yttrium indate (No. 155), phosphorus substituting for oxygen (P_O) (site 1 of 2), on 1 of 18 sublattice sites / HSE06@PBE (remark: doubtful) / calculated widest gap in the density of states around E_F: 1.043 eV; vs lab value: undoped YInO3 (P63cm): band gap 3.8 eV (powder, diffuse reflectance edge)
Co2CeSi2 (No. 139), lanthanum substituting for cerium (La_Ce), on 1 of 5 sublattice sites / rev-vdW-DF2 / density of electronic states g(E) within roughly 0.4 eV on either side of the Fermi level: 1.148 states/eV per atom
SnGe2N4 (No. 11) / PBEsol / calculated widest gap in the density of states around E_F: 1.133 eV / calculated gap between the highest occupied and lowest unoccupied levels: 1.133 eV
Nb2AsPO10 (No. 115) / PBE (remark: doubtful) / directional harmonic mean hole mass ⟨1/m_h*⟩⁻¹: 2.232 m_e
VWCN (R3m) / PW91 / density of electronic states g(E) within roughly 0.4 eV on either side of the Fermi level: 0.501 states/eV per atom
ordered Ge0.125Si0.875 (No. 6), bismuth substituting for germanium (Bi_Ge), on 1 of 4 sublattice sites / PBEsol (remark: doubtful: it includes the strain energy of another functional's geometry) / substitutional energy: 1.51 eV
InSc3Al2N6 (P3m1), Hg substituting for Sc (site 2 of 3), 1 in 9 / PBE / lattice parameter along the a axis: 3.403 angstrom / lattice constant c: 16.36 angstrom / mean dopant–neighbour distance over the 4 closest atoms: 2.277 angstrom / volumetric strain based on volume per atom: 1.430 %
ordered GaSe0.875S0.125, 2D form / PBE+D3 / calculated widest gap in the density of states around E_F: 2.309 eV / calculated gap between the highest occupied and lowest unoccupied levels: 2.309 eV
Cu2Ni(1 0 0) slab (No. 71), 5.0-Å-thick slab / r2SCAN (remark: doubtful: it includes the strain energy of another functional's geometry) / surface energy per unit area: 2.11 J m-2
ordered Sb2Se1.5Te1.5, 2D form / PBE / lattice parameter along the a axis: 4.187 angstrom / cell parameter along the b axis: 7.257 angstrom / z_max − z_min of the atomic positions: 7.186 angstrom
rutile-type silicon(IV) oxide(0 0 1) slab, 5.4-Å-thick slab / PW91 / EA: 3.76 eV; vs lab value: SiO2 (amorphous): electron affinity 0.9 eV (298 K)
Al2CoCu(1 1 0) slab (No. 123), 4.0-Å-thick slab / LDA / density of electronic states g(E) within roughly 0.2 eV on either side of the Fermi level: 0.848 states/eV per atom
TaP (I41md), Nb substituting for Ta, 1 in 18 / LAK / calculated gap between the highest occupied and lowest unoccupied levels: 0.000 eV
MnThSe3 (No. 63), phosphorus substituting for selenium (P_Se) (5-fold site), with 16.7% phosphorus / r2SCAN (remark: not the ground state; doubtful: it relaxed to a cell whose proportions differ from the given one's by over 8%) / density of electronic states g(E) within roughly 0.4 eV on either side of the Fermi level: 0.307 states/eV per atom / spin polarisation near the Fermi level: 88.40 % / total spin moment per cell: 9.01 Bohr magnetons / highest spin moment of any atom: 4.232 Bohr magnetons
In2SeS (P-3m1), sheet, 3 layers / PBE+D3(BJ) / m_e*: 0.17 m_e
B2 cobalt monoaluminide(1 1 0) slab (No. 221), 9.9-Å-thick slab / PET-OMat-S (machine-learned potential) / surface energy per unit area: 2.09 J m-2